## Mg3ZnS2SeTe (Pm)
r²SCAN results
theoretical VBM–CBM gap: 2.67 eV

## CaLa$_{2}$PtO (P4/mmm)
optB88-vdW results
mean density of states in a window of roughly ±0.2 eV centred on E$_{F}$: 0.757 states/eV per atom

## InS (F$\bar{4}$3m)
MS-B86bl results
mean density of states in a window of roughly ±0.2 eV centred on E$_{F}$: 0.578 states/eV per atom
average band velocity magnitude at E$_{F}$: 4.636 10⁵ m/s

## cubic SrCl$_{2}$
TPSS results
theoretical VBM–CBM gap: 5.72 eV
measured: band gap = 7.5 eV

## 4H-Cu (P63/mmc)
HSEsol results
remark: doubtful
average band velocity magnitude at E$_{F}$: 14.01 10⁵ m/s

## BaS3 (Aea2), +2.4% uniaxial strain along [010], other dimensions held
DFT-LDA results
theoretical VBM–CBM gap: 0.86 eV
measured: BaS3 (P-421m): band gap = 2.51 eV (nanostructure, diffuse reflectance)

## Mo2NbSi2 (P4/mbm)
r2SCAN+SOC results
volume per atom: 14.8 Å3/atom

## YLi$_{5}$F$_{8}$ (I$\bar{4}$m2)
optB88-vdW results
volume per atom: 10.3 Å3/atom